{"formula": "Ta2MoO8", "sg": "Cmm2", "case": "on the lattice of V2MoO8", "xc": "HSE06", "calculated smallest direct gap [eV]": 3.138}
{"formula": "In2Se5S", "sg": "P1", "case": "-1% uniaxial strain along [001]", "xc": "HSE06+D3(BJ)", "calculated smallest direct gap [eV]": 1.502, "energy relative to the unstrained cell [meV/atom]": 0.246, "uniaxial stress, positive in tension [GPa]": -0.308}
{"formula": "KB2NbO6", "sg": "R-3", "xc": "AM05", "calculated smallest direct gap [eV]": 2.726}
{"formula": "Zn5SSe4", "sg": "R3m", "case": "+2.4% biaxial strain in the (11-20) plane, other dimensions held", "xc": "HSE06", "calculated smallest direct gap [eV]": 2.239, "experiment": "ZnS0.2Se0.8 (P63mc): band gap 2.84 eV (nanostructure, UV-vis absorption edge)"}
{"formula": "Cd2Pb3S3Se2", "sg": "Imm2", "case": "on the lattice of Cd2Hg3S3Se2", "xc": "HSEsol", "calculated smallest direct gap [eV]": 0.716}
{"formula": "BaBO3", "sg": "P1", "case": "at 4.5 GPa", "xc": "GW (G0W0 from HSE06)", "calculated smallest direct gap [eV]": 6.894}
{"formula": "NaLiH4O2BrI", "sg": "Pm", "case": "at 4 GPa", "xc": "HSE06", "calculated smallest direct gap [eV]": 5.255}
{"formula": "Cd2Be2S3Se", "sg": "R3m", "case": "-1% uniaxial strain along [1-100]", "xc": "PBEsol", "calculated smallest direct gap [eV]": 1.541}
{"formula": "Ga3Al2N5", "sg": "R3m", "xc": "LDA", "calculated smallest direct gap [eV]": 2.613, "experiment": "Al0.4Ga0.6N (alloy, wurtzite, P63mc): band gap 4.22 eV (film, 295 K, optical transmission)"}
{"formula": "CdZn3Se2Te2", "sg": "Cm", "case": "+3.6% biaxial strain in the (001) plane, other dimensions held", "xc": "HSE06", "calculated smallest direct gap [eV]": 1.251, "energy relative to the unstrained cell [meV/atom]": 23.56, "mean in-plane stress, positive in tension [GPa]": 3.529}
{"formula": "CdHgZn2Se4", "sg": "P-42m", "xc": "r2SCANh", "calculated smallest direct gap [eV]": 1.309}
{"formula": "Cs2TiBr5I", "sg": "I4mm", "case": "-0.5% biaxial strain in the (110) plane", "xc": "r2SCANh+SOC", "calculated smallest direct gap [eV]": 1.892, "energy relative to the unstrained cell [meV/atom]": 0.099, "mean in-plane stress, positive in tension [GPa]": -0.088}
{"formula": "PtZnF4", "sg": "I-4", "case": "on the lattice of PdZnF4", "xc": "PBEsol+SOC", "calculated smallest direct gap [eV]": 1.875}
{"formula": "Na2TlPO4", "sg": "Imm2", "xc": "HSE06", "calculated smallest direct gap [eV]": 4.657}
{"formula": "BiTe2", "sg": "C2/m", "xc": "HSE12s", "calculated smallest direct gap [eV]": 0.797}
{"formula": "HgZn3S4", "sg": "P-43m", "xc": "PBEsol+D3(BJ)", "calculated smallest direct gap [eV]": 1.342}
{"formula": "Mg2LaNbO6", "sg": "I4/m", "xc": "PBEsol", "calculated smallest direct gap [eV]": 1.529}
{"formula": "BaSnS2", "sg": "Pm", "xc": "PBEsol+D3", "calculated smallest direct gap [eV]": 0.713, "experiment": "BaSnS2 (monoclinic, P21/c): band gap 2.4 eV"}
{"formula": "K3NaMoWO8", "sg": "P3m1", "case": "+1% uniaxial strain along [11-20]", "xc": "HSE06", "remark": "doubtful: the cells may differ in a second way, such as a distortion that only some of them made, so their differences needn't come from the stated change", "calculated smallest direct gap [eV]": 6.364, "energy relative to the unstrained cell [meV/atom]": 0.006, "uniaxial stress, positive in tension [GPa]": 0.149}
{"formula": "α-Sn", "sg": "Fd-3m", "case": "+1.2% biaxial strain in the (001) plane", "xc": "HSE06", "remark": "doubtful", "calculated smallest direct gap [eV]": 0.209, "experiment": "unstrained Sn (α (gray tin), Fd-3m): band gap 0.0 eV (zero-gap)"}
{"formula": "Rb5AuI4", "sg": "I4/mmm", "xc": "r2SCAN+D3(BJ)", "calculated smallest direct gap [eV]": 3.345}
{"formula": "CsRbS", "sg": "F-43m", "xc": "HSE06", "calculated smallest direct gap [eV]": 3.372, "shear modulus (Hill average) [GPa]": 6.41, "Young's modulus (Hill average) [GPa]": 17.14, "elastic constant C11 [GPa]": 30.03, "elastic constant C12 [GPa]": 11.16, "elastic constant C44 [GPa]": 4.93}
{"formula": "MgHg3S4", "sg": "I-42m", "xc": "TASK", "calculated smallest direct gap [eV]": 1.489}
{"formula": "pyrite-type platinum pernitride", "case": "+0.75% uniaxial strain along [001]", "xc": "sX-LDA", "calculated smallest direct gap [eV]": 2.014}